Simulation summary

At the r2SCAN level, InAl2GaBAs5 (Cm) (+1% biaxial strain in the (001) plane) (remark: without LO-TO splitting) shows a highest Γ-point phonon frequency of 581 cm⁻¹.
At the PBEsol level, TaPt2Ag (No. 139) (cell parameters taken from HfPt2Ag) (remark: without LO-TO splitting) shows a highest Γ-point phonon frequency of 174 cm⁻¹.
At the MACE-MPA-0+D3(BJ) (machine-learned potential) level, ordered Cs0.5Rb0.5H2P (No. 6) (remark: doubtful: it relaxed to a cell whose proportions differ from the given one's by over 8%; without LO-TO splitting) shows a highest Γ-point phonon frequency of 2203 cm⁻¹.
According to PBEsol, TlKF2 (No. 166) (remark: without LO-TO splitting) has a highest Γ-point phonon frequency of 256 cm⁻¹.
According to r2SCAN+D3(BJ), 2H-tungsten(IV) selenide (+2.25% biaxial strain parallel to (0001)) (remark: without LO-TO splitting) has a highest Γ-point phonon frequency of 304 cm⁻¹. When unstrained WSe2 (P63/mmc) is measured, the highest zone-centre phonon is 310 cm⁻¹ (resonant Raman scattering).
According to PBEsol, magnesium metavanadate (No. 38) (remark: without LO-TO splitting) has a highest Γ-point phonon frequency of 1061 cm⁻¹. Experiment gives MgV2O6 (C2/m) a highest zone-centre phonon of 925 cm⁻¹ (powder, Raman).
According to PBEsol, Ta3Hg (Pm-3n) (remark: without LO-TO splitting) has a highest Γ-point phonon frequency of 206 cm⁻¹.
At the r2SCAN+D3(BJ) level, ordered Ga0.875Al0.125S (No. 156) (+1% [11-20] uniaxial strain) (remark: without LO-TO splitting) shows a highest Γ-point phonon frequency of 463 cm⁻¹.
According to PBEsol, CdIn2GeN4 (No. 121) (remark: without LO-TO splitting) has a highest Γ-point phonon frequency of 688 cm⁻¹.
According to MACE-MPA-0 (machine-learned potential), ZrBiSe (No. 71) (cell parameters taken from ZrSbSe) (remark: without LO-TO splitting) has a highest Γ-point phonon frequency of 223 cm⁻¹.
At the PBEsol level, IrCu2 (No. 71) (remark: without LO-TO splitting) shows a highest Γ-point phonon frequency of 217 cm⁻¹.
According to PET-OMat-S (machine-learned potential), cubic manganese hexafluorozirconate (No. 225) (+1% biaxial strain parallel to (001)) (remark: without LO-TO splitting) has a highest Γ-point phonon frequency of 607 cm⁻¹.
At the rVV10 level, SrBi2O4 (C2/m) (-1.5% biaxial strain in the (100) plane) (remark: without LO-TO splitting) shows a highest Γ-point phonon frequency of 622 cm⁻¹.
According to LDA, graphite (carbon) (No. 194) (remark: without LO-TO splitting) has a highest Γ-point phonon frequency of 1616 cm⁻¹. Experimentally, C (P63/mmc) has a highest zone-centre phonon of 1588 cm⁻¹ (hexagonal graphite, 298 K, E1u mode, infrared-active, infrared reflectance).
At the MACE-MPA-0 (machine-learned potential) level, AgIn3As2S2 (No. 115) (pressure: 3 GPa) (remark: without LO-TO splitting) shows a highest Γ-point phonon frequency of 283 cm⁻¹.
At the r2SCAN+D3(BJ) level, 3R-MoS2 (R3m) (+2.4% shear strain between [1-100] and [0001]) (remark: without LO-TO splitting) shows a highest Γ-point phonon frequency of 471 cm⁻¹. Experimentally, unstrained MoS2 (P63/mmc) has a highest zone-centre phonon of 470 cm⁻¹ (300 K, infrared reflectivity).
According to vdW-DF3-opt2, YSbV2O8 (No. 119) (remark: without LO-TO splitting) has a highest Γ-point phonon frequency of 875 cm⁻¹.
According to MACE-MPA-0 (machine-learned potential), ZrSi2O6 (C2/m) (remark: without LO-TO splitting) has a highest Γ-point phonon frequency of 877 cm⁻¹.
At the SOGGA11 level, B3N2P (No. 44) (+3.6% biaxial (100) strain at constant perpendicular cell length) (remark: without LO-TO splitting) shows a highest Γ-point phonon frequency of 896 cm⁻¹.
At the MACE-MPA-0 (machine-learned potential) level, L12 Fe3Pt (Pm-3m) (-1.5% biaxial strain in the (111) plane) (remark: without LO-TO splitting) shows a highest Γ-point phonon frequency of 225 cm⁻¹.
According to LDA, B3 beryllium sulphide (remark: without LO-TO splitting) has a highest Γ-point phonon frequency of 588 cm⁻¹.
According to PET-MAD-S 1.6 (machine-learned potential), lanthanum fluoroselenide (No. 166) (remark: without LO-TO splitting) has a highest Γ-point phonon frequency of 364 cm⁻¹.
At the r2SCAN level, ordered MgS0.6Se0.2Te0.2 (No. 44) (+4.5% [100]/[010] shear strain) (remark: without LO-TO splitting) shows a highest Γ-point phonon frequency of 381 cm⁻¹.
According to PBEsol, ZnCrF6 (No. 148) (uniaxial strain ∥ [0001]: +2.4%, transverse dimensions constant) (remark: without LO-TO splitting) has a highest Γ-point phonon frequency of 622 cm⁻¹.
According to r2SCAN, ordered CdS0.5Se0.25Te0.25 (No. 160) (-0.75% [1-100] uniaxial strain) (remark: without LO-TO splitting) has a highest Γ-point phonon frequency of 288 cm⁻¹.
According to r2SCAN, SrNiF6 (No. 166) (pressure: 12 GPa) (remark: without LO-TO splitting) has a highest Γ-point phonon frequency of 691 cm⁻¹.
At the PBEsol level, Rh3Ni2 (No. 12) (remark: without LO-TO splitting) shows a highest Γ-point phonon frequency of 251 cm⁻¹.
According to r2SCAN+rVV10, tetradymite Bi2Te2S (-1% [11-20] uniaxial strain) (remark: without LO-TO splitting) has a highest Γ-point phonon frequency of 204 cm⁻¹.
At the PBEsol level, PbTe2 (I4/mcm) (remark: without LO-TO splitting) shows a highest Γ-point phonon frequency of 166 cm⁻¹.
At the r2SCAN level, CaC2-type yttrium dicarbide (+2% [110] uniaxial strain) (remark: without LO-TO splitting) shows a highest Γ-point phonon frequency of 1682 cm⁻¹.
At the r2SCAN level, HfMnCoGe (F-43m) (remark: without LO-TO splitting) shows a highest Γ-point phonon frequency of 272 cm⁻¹.
According to r2SCAN, MgAgVO4 (No. 82) (remark: without LO-TO splitting) has a highest Γ-point phonon frequency of 864 cm⁻¹.